compound  space group  system  functional  theoretical lowest direct band-gap energy E_dir [eV]  observed
bismuth oxide Bi2O3  No. 227  +1% biaxial strain in the (111) plane, other dimensions held  HSE06@PBE  4.097  unstrained Bi2O3 (β, tetragonal, P-421c): band gap = 2.58 eV
monoclinic ZrO2  No. 14  -  PBE0@PBE  6.373  smallest direct gap = 5.3 eV (monoclinic, electron energy loss spectroscopy)